DFT results

formula; symmetry; theory; remark; net spin moment [μB/atom]; expt.
dysprosium oxytelluride; I4/mmm, no. 139; DFT-HSE06; 4f moments left out; 0.00; -
O8 Te2 Zr1; C2/c, no. 15; DFT-r2SCAN; -; 0.00; -
Be2 Sc3 Si4; C2/m, no. 12; DFT-r2SCAN; -; 0.00; -
Ca3 Sn1 Te4; Pm-3m, no. 221; r2SCAN+rVV10; -; 0.00; -
Cd2 Ga1 Pd1; P63/mmc, no. 194; DFT-r2SCAN; -; 0.00; -
Nb2PdAl3; P63/mmc; DFT-r2SCAN; -; 0.00; -
Co3 Fe8 Ho1 Ti1; Imm2, no. 44; DFT-r2SCAN; 4f moments left out; 1.81; -
YMg4Pd; Cmcm; DFT-r2SCAN; -; 0.00; -
NbSiSb; P4/nmm; DFT-r2SCAN; -; 0.00; -
SrLaMgTaO6; Pc; r2SCAN+rVV10; -; 0.00; -
Pd7 Se4; P21212, no. 18; r2SCAN+rVV10; -; 0.00; -
Mg3 Os1 Sc2; P4/mmm, no. 123; DFT-r2SCAN; -; 0.00; -
orthorhombic MnNiSi; -; DFT-r2SCAN; -; 1.02; net moment = 0.873 μB/atom
Mg2Ga2SeS4; P-3m1; HSE06+D3; -; 0.00; -
La1 O12 Y7; C2/c, no. 15; DFT-HSE06; -; 0.00; -
Ca3NiGe3; C2/m; DFT-r2SCAN; -; 0.00; -
Ga2 Mg2 Te5; P-3m1, no. 164; rev-vdW-DF2; -; 0.00; -
N3 Ta1 V2; C2/m, no. 12; DFT-r2SCAN; -; 0.00; -
Ge2 Mn1 Pt7; I4/mmm, no. 139; DFT-r2SCAN; -; 0.00; -
wurtzite zinc telluride; P63mc, no. 186; DFT-HSE06; -; 0.00; -
Y2Rh2Sn; C2/c; DFT-r2SCAN; -; 0.00; -
N5 Sc4 Ti1; I4/mmm, no. 139; DFT-r2SCAN; -; 0.00; -
Cs3 K1 S4; Immm, no. 71; r2SCAN+rVV10; -; 0.00; -
ThGeO4; I41/a; DFT-HSE06; -; 0.00; -